Simulation summary

| crystal | symmetry | case | lab value | functional | remark | result |
|---|---|---|---|---|---|---|
| B2 CoGa(110) surface | Pm-3m, cubic | d$_{slab}$ = 12.2 Å | - | DFT-PBE | - | surface energy 1.38 J/m² |
| trigonal ordered Ga$_{0.5}$Al$_{0.5}$N | P3m1, trigonal | - | - | DFT-PBE | - | lattice constant a 3.173 Å; lattice constant c 20.55 Å |
| HfZrN2 | P-6m2 | neutral Hf vacancy, 36-atom cell | - | DFT (LDA) | - | density of states within about 0.4 eV of the Fermi level 0.269 states/eV per atom |
| rhombohedral PbCdTe$_{2}$ | R-3m, rhombohedral | Sb$_\text{Pb}$ defect, 1 out of 7 | - | vdW-DF-C09 | doubtful: it includes the strain energy of another functional's geometry | substitution energy 0.68 eV |
| trigonal Al$_{5}$GaN$_{6}$ | P31m, trigonal | - | - | MACE-MPA-0 (machine-learned potential) | - | bulk modulus 178 GPa |
| Th3Tl5 | Cmcm | Au substituting for Tl (site 2 of 3), 1 in 20 | - | DFT-PBEsol | - | substitution energy -0.71 eV |
| NaMo3S3 | P63/m | Ag substituting for Na, 1 in 4 | - | AM05 | doubtful: it includes the strain energy of another functional's geometry | substitution energy 2.59 eV |
| LaAlNb2O8 | Cm | - | - | DFT-r2SCAN | - | lattice constant a 12.75 Å; lattice constant b 3.863 Å; lattice constant c 7.557 Å; density 4.587 g/cm³; mean distance to the nearest neighbour 1.910 Å; β of the conventional cell 111.0 ° |
| Cd4Se3S | P-43m | - | - | DFT-PBEsol | - | density 5.456 g/cm³; mean distance to the nearest neighbour 2.577 Å; lattice constant a 6.025 Å; mean distance from S to its 4 nearest neighbours 2.545 Å; mean distance from Se to its 4 nearest neighbours 2.631 Å |
| monoclinic chromic chloride | C2/m, monoclinic | - | optical gap = 3.1 eV (monoclinic layered, optical transmission) | vdW-DF | - | calculated band gap 1.56 eV |
| HfO2 | Pca21 | (100) surface, 10.5 Å film | HfO2 (phase not stated): electron affinity = 2.7 eV | DFT-r2SCAN | - | electron affinity 2.81 eV |
| monoclinic In$_{3}$Ga$_{3}$AsPSb$_{4}$ | Cm, monoclinic | - | - | DFT-r2SCAN | doubtful: it includes the strain energy of another functional's geometry | formation energy -0.25 eV per atom |